We ran HSE06@PBE on a (010) slab of SiO$_{2}$ (Cc) (13.2 Å thick) and found that its calculated bandgap energy is 3.52 eV. Experimentally, bulk SiO2 (α-quartz, P3121) has a band gap of 8.9 eV.

When a (001) slab of IrRu$_{2}$ (C2/m) (12.5 Å thick) is calculated with DFT (PBE), the calculated bandgap energy is 0.00 eV.

When rock-salt AgCl is calculated with DFT (PBEsol), the calculated bandgap energy is 0.72 eV. When it is measured, the band gap is 3.2 eV (rock-salt, 300 K, indirect).

We ran DFT (PBE) on a (101) slab of β-Sn (I4$_{1}$/amd) (17.0 Å thick) and found that its calculated bandgap energy is 0.00 eV. Measurements on bulk Sn (I41/amd) find a band gap of 0 eV (a metal, no gap).

We ran PBE0@PBE on a (11-20) slab of ordered Ga$_{0.5}$Al$_{0.5}$N (P3m1) (6.3 Å thick) and found that its calculated bandgap energy is 4.14 eV.

We ran HSE06 hybrid DFT on a nanosheet of ordered WS$_{1.5}$Se$_{0.5}$ (P2/m) (2-layer) and found that its calculated bandgap energy is 1.93 eV.

When a thin (100)-oriented layer of ordered PtGe$_{0.5}$Si$_{0.5}$ (with a thickness of about 7 Å, orientation given in the ordered crystal's own axes) is calculated with DFT-LDA, the calculated bandgap energy is 0.00 eV.

When a nanosheet of BiSbSe$_{2}$Te (R3m) (layer count 1) is calculated with HSE06@PBE, the calculated bandgap energy is 1.25 eV. Experiment gives bulk BiSbSe2Te (tetradymite solid solution, R-3m) a band gap of 0.3 eV (77 K, scanning tunneling spectroscopy).

When the (0001) surface of InCu3O2 (R-3m) (16.2 Å film) is calculated with PBEsol+D3(BJ), the calculated bandgap energy is 0.00 eV.

When a (11-20) slab of PbSbAsO$_{6}$ (P312) (10.4 Å thick) is calculated with DFT (PBE), the calculated bandgap energy is 2.45 eV.

We ran DFT (PBEsol) on a (11-20) slab of MoSiC$_{2}$ (P6$_{3}$mc) (6.2 Å thick) (remark: doubtful: the gap is so narrow that the bands may be crossed or inverted) and found that its calculated bandgap energy is 0.01 eV.

We ran PBE0@PBE on a (111) slab of vacancy-ordered double perovskite PbCs$_{2}$Cl$_{6}$ (Fm-3m) (12.5 Å thick) and found that its calculated bandgap energy is 3.41 eV.